Computed values

vdW-DF-cx gives VCa2O3 (Immm) (+1.6% uniaxial strain along [010]) a max. atomic spin moment ms of 2.496 μ_B.
PBEsol predicts that InAl3P3As (Pmm2) has an average volume per atom of 22.2 Å^3/atom.
HSE06 predicts that PbBr2 (Fm-3m) has an average volume per atom of 33.4 Å^3/atom. In experiments on PbBr2 (Pnma), the volume is 30.34 Å³/atom (diffraction).
PET-OMAD-S (machine-learned potential) gives AuNb7 (P4/mmm) a formation energy per atom of -0.06 eV/atom.
GAM gives Si2Ge3C (Cm) an average volume per atom of 18.1 Å^3/atom.
r2SCAN predicts that rock-salt InAs (Fm-3m) (-3% uniaxial strain along [110]) has a DOS within ~0.2 eV of EF of 0.522 states/eV per atom, an average Fermi velocity of 7.910 10⁵ m/s and a uniaxial stress σ (positive in tension) of -2.735 GPa.
r2SCAN predicts that Ge3Sn (P3m1) has a volumetric mass density of 5.412 g/cm³, an average distance from each atom to its closest neighbor of 2.529 Å, a unit cell dimension a of 4.155 Å, a unit cell dimension c of 13.82 Å and an avg. NN distance at the Sn site (4 neighbors) of 2.698 Å.
r2SCAN+D3(BJ) predicts that BiOsBa2O6 (R-3) (remark: not the ground state) has a max. atomic spin moment ms of 1.624 μ_B.